First-principles data

| crystal | space group | case | method | average volume per atom [Å3/atom] | experiment |
|---|---|---|---|---|---|
| TiB | Pnma | - | HSE06 | 10.4 | volume 10.67 Å³/atom (diffraction) |
| HfSSe₇Sn₃ | P3m1, #156 | - | HSE06+D3(BJ) | 24.1 | - |
| InAl3P3As | Pmm2 | -0.75% biaxial strain in the (001) plane | LDA | 21.5 | - |
| Cs2Na2Mg4SbAs3 | I4mm | - | r²SCAN | 30.7 | - |
| LiCd2InSe2S2 | Fmm2 | - | r²SCAN | 25.8 | - |
| Co₂NbZr₂ | Immm, #71 | - | r²SCAN | 16.8 | - |
| AgCo₂Zr₂ | Immm, #71 | - | r²SCAN | 16.6 | - |
| In4NAs3 | Amm2 | - | HSE06 | 24.8 | - |
| CuV₃ | Cmmm, #65 | at 10 gigapascals | MS-B86bl | 12.2 | - |
| Ca₂Rh₃Zn | R3̄m, #166 | - | r²SCAN | 17.6 | - |
| CaLi₂OSe | P4/mmm, #123 | - | HSE06 | 15.4 | - |
| K2Mg2PSb | P4mm | - | PET-OMat-S (machine-learned potential) | 29.0 | - |
| Ag₂AsCuTe₄ | I4̄, #82 | (110) biaxial strain, ε = +1% | HSE06 | 30.3 | - |
| HfTa3Si2 | Fmm2 | - | PBEsol | 16.3 | - |
| chalcopyrite-type zinc tin antimonide | - | (001) biaxial strain, ε = +1.2% | r²SCAN | 31.9 | - |
| lanthanum ditelluride (LaTe₂) | P2₁/c, #14 | - | r²SCAN | 32.6 | LaTe2 (P4/nmm): volume 31.74 Å³/atom (diffraction) |